First-principles data

Task: estimate the WC result for nickel monoaluminide (NiAl) (#198).
Answer: DOS near EF (about ±0.2 eV) 0.289 states/eV per atom

Task: estimate the r2SCAN result for simple cubic elemental bismuth.
Answer: DOS near EF (about ±0.2 eV) 0.536 states/eV per atom, mean Fermi velocity ⟨vF⟩ 17.59 10⁵ m/s, VRH shear modulus G 19.46 GPa, VRH Young's modulus 51.74 GPa, elastic tensor component C11 129.5 GPa and elastic tensor component C12 11.16 GPa
In the lab, Bi (R-3m) shows a Young's modulus of 31.7 GPa (298 K). In the lab, Bi (rhombohedral, R-3m) shows a shear modulus of 12.5 GPa.

Task: estimate the PBE result for hafnium(III) nitride (HfN) (#194) (uniaxially strained by -0.8% along [0001]).
Answer: DOS near EF (about ±0.2 eV) 0.253 states/eV per atom, strain energy Es 1.287 meV per atom and uniaxial stress σ (positive in tension) -4.106 GPa

Task: estimate the PW91 result for Ga2O2Se (#139).
Answer: DOS near EF (about ±0.2 eV) 0.203 states/eV per atom

Task: estimate the PBEsol result for TaNi2 (#139).
Answer: DOS near EF (about ±0.2 eV) 0.447 states/eV per atom and mean Fermi velocity ⟨vF⟩ 4.110 10⁵ m/s

Task: estimate the SCAN result for Hf2Nb2VC5 (R3m) (at 3 GPa).
Answer: DOS near EF (about ±0.2 eV) 0.316 states/eV per atom

Task: estimate the rSCAN result for HfVMo2N4 (Pmm2).
Answer: DOS near EF (about ±0.2 eV) 0.311 states/eV per atom

Task: estimate the rSCAN result for WC-type molybdenum monophosphide ((0001) in-plane biaxial strain of +2.4%, no out-of-plane cell relaxation).
Answer: DOS near EF (about ±0.2 eV) 0.442 states/eV per atom, mean Fermi velocity ⟨vF⟩ 5.596 10⁵ m/s, strain energy Es 23.69 meV per atom and mean in-plane stress (negative in compression) 10.40 GPa

Task: estimate the PBEsol result for ordered ScTe0.5Se0.5 (#166) (in the unit cell of Bi2TeSe).
Answer: DOS near EF (about ±0.2 eV) 1.024 states/eV per atom

Q: What does r2SCAN give for fcc wolfram?
A: The DOS near EF (about ±0.2 eV) is 1.242 states/eV per atom and the mean Fermi velocity ⟨vF⟩ is 4.748 10⁵ m/s.

Task: estimate the r2SCAN+rVV10 result for 1T-platinum(IV) selenide (uniaxially strained by -3% along [1-100]) (remark: doubtful: it relaxed to a cell whose proportions differ from the given one's by over 8%).
Answer: DOS near EF (about ±0.2 eV) 0.063 states/eV per atom, strain energy Es 7.211 meV per atom and uniaxial stress σ (positive in tension) -3.516 GPa

Task: estimate the WC result for δ-titanium(III) nitride.
Answer: DOS near EF (about ±0.2 eV) 0.404 states/eV per atom and mean Fermi velocity ⟨vF⟩ 7.307 10⁵ m/s

Task: estimate the PBEsol result for Mn3Fe3Sn2 (P-6m2).
Answer: DOS near EF (about ±0.2 eV) 0.786 states/eV per atom, spin polarization around the Fermi energy 26.83 % and maximum local spin moment 1.867 μ_B

Task: estimate the PBE result for Pt (Fm-3m).
Answer: DOS near EF (about ±0.2 eV) 1.887 states/eV per atom, mean Fermi velocity ⟨vF⟩ 4.080 10⁵ m/s, VRH shear modulus G 61.24 GPa, VRH Young's modulus 169.9 GPa, elastic tensor component C11 313.0 GPa and elastic tensor component C12 219.4 GPa
Experimentally, it has a shear modulus of 61 GPa (polycrystal, 291 K, pure, cast), a Young's modulus of 168 GPa (fcc), a C11 of 348.7 GPa (single crystal, 300 K, inelastic X-ray scattering) and a C12 of 251 GPa (fcc).

Task: estimate the revPBE+D3(BJ) result for hcp elemental cadmium ((10-10) in-plane biaxial strain of -3%).
Answer: DOS near EF (about ±0.2 eV) 0.302 states/eV per atom

Task: estimate the LDA result for cuprostibite (dicopper antimonide).
Answer: DOS near EF (about ±0.2 eV) 0.276 states/eV per atom